Simulation summary

| crystal | space group | system | theory | remark | result | observed |
|---|---|---|---|---|---|---|
| hafnium(IV) iodide | C2/c, no. 15 | - | r2SCAN+rVV10 | - | shear modulus 7 GPa; Young's modulus 19 GPa | - |
| corundum-type vanadium trioxide | R-3c, no. 167 | - | r2SCAN+rVV10 | the magnetic order is undecided | net magnetic moment 0.00 μB/atom | - |
| U$_2$Ta$_4$Al$_7$(0001) slab | R-3m, no. 166 | slab: large | r2SCAN | - | adsorption energy of H by r2SCAN -0.31 eV | - |
| indium(III) phosphate | P3$_1$21, no. 152 | - | r2SCAN | - | bulk modulus 20 GPa | InPO4 (Cmcm): bulk modulus = 97 GPa (powder, synchrotron XRD in a diamond anvil cell) |
| RuGe$_2$ | C2/m, no. 12 | H at an interstitial site (H$_\text{i}$) | r2SCAN | in a cell of 18 atoms | binding energy of one added H atom -0.91 eV; volume that one added H atom takes up 4.9 Å³ | - |
| V5S9 | Pnma | - | r2SCAN | - | volume 18.5 Å³/atom | - |
| Ca$_5$Cu$_2$Ga$_2$As$_4$S$_2$ | P6$_3$mc, no. 186 | - | HSE06 | - | calculated band gap 0.51 eV | - |
| KPbOF | F-43m, no. 216 | - | HSE06 | - | calculated least direct gap 3.86 eV | - |
| Pb$_8$Tb$_{18}$MnI$_{18}$ | Cm, no. 8 | - | r2SCAN+rVV10 | 4f moments left out | net magnetic moment 0.00 μB/atom | - |
| Lu2BiScS6 | C2/m | - | r2SCAN+rVV10 | - | calculated band gap 2.24 eV | - |
| Be$_7$P$_3$ON$_9$ | Pmm2, no. 25 | - | r2SCAN+rVV10 | - | formation energy -1.39 eV/atom | - |
| Sr$_7$Si$_{21}$N$_{32}$ | Pm, no. 6 | - | r2SCAN | - | bulk modulus 168 GPa | - |